formula	symmetry	case	experiment	method	remark	result
Pb4SeTe3	Pm, no. 6	neutral selenium monovacancy (V_Se), 32-atom cell	-	rev-vdW-DF2	-	theoretical largest eigenvalue gap in the neighborhood of the Fermi level 0.278 eV; theoretical E_LUMO − E_HOMO 0.278 eV
Na2HfI6	-	atomically thin sheet	-	HSE06	-	theoretical largest eigenvalue gap in the neighborhood of the Fermi level 3.407 eV; theoretical E_LUMO − E_HOMO 3.407 eV
4H-stannic sulfide	-	molybdenum-on-tin substitution (Mo_Sn), 1 in 8	undoped SnS2 (4-layer polytype, P63mc): band gap = 2.22 eV (optical absorption)	HSE06	doubtful	theoretical largest eigenvalue gap in the neighborhood of the Fermi level 0.804 eV
fergusonite yttrium orthotantalate	C2/c, no. 15	lanthanum-on-yttrium substitution (La_Y), 12.5% La	undoped YTaO4 (C2/c): band gap = 5.0 eV (transmittance)	HSE06	-	theoretical largest eigenvalue gap in the neighborhood of the Fermi level 5.732 eV; theoretical E_LUMO − E_HOMO 5.732 eV
MgHgSn2As4	I-4	In substituting for Sn (site 1 of 2), 1 in 8	-	mBJ	-	theoretical largest eigenvalue gap in the neighborhood of the Fermi level 0.472 eV; theoretical E_LUMO − E_HOMO 0.000 eV
fergusonite lutetium orthoniobate	-	-	-	HSE06	-	theoretical largest eigenvalue gap in the neighborhood of the Fermi level 5.307 eV; theoretical E_LUMO − E_HOMO 5.307 eV
hexagonal zinc telluride	P63mc, no. 186	bismuth-on-zinc substitution (Bi_Zn), 1 in 18	ZnTe (P63mc): band gap = 2.3 eV (nanostructure, micro-photoluminescence of single nanowires at room temperature)	optB86b-vdW	doubtful: the moment doesn't fit the electron count, so bands are partly filled on this k-mesh	theoretical largest eigenvalue gap in the neighborhood of the Fermi level 1.138 eV; theoretical E_LUMO − E_HOMO 0.000 eV
silicon(IV) oxide	C2/c, no. 15	-	SiO2 (quartz, P3121): band gap = 9.0 eV (approximate)	r2SCANh	-	theoretical largest eigenvalue gap in the neighborhood of the Fermi level 7.363 eV; theoretical E_LUMO − E_HOMO 7.363 eV
Ga3AlP4	I212121, no. 24	neutral phosphorus monovacancy (V_P) (next to 4 Ga), 32-atom cell	-	HSE06	doubtful	theoretical largest eigenvalue gap in the neighborhood of the Fermi level 0.520 eV; total magnetization of the cell 1 Bohr magnetons
SnGeBi2Se5	Cm	Cu substituting for Sn, 1 in 4	-	HSE06	doubtful: the k-mesh, or the interpolation on it, may be too coarse	theoretical largest eigenvalue gap in the neighborhood of the Fermi level 0.612 eV
Pt2SSe3	-	tellurium-on-selenium substitution (Te_Se) (site 2 of 2) in a sheet, 1 in 12	-	mTASK	-	theoretical largest eigenvalue gap in the neighborhood of the Fermi level 1.924 eV; theoretical E_LUMO − E_HOMO 1.924 eV
BaMgTe2O7	Ama2, no. 40	-	-	HSE06	-	theoretical largest eigenvalue gap in the neighborhood of the Fermi level 3.922 eV; theoretical E_LUMO − E_HOMO 3.922 eV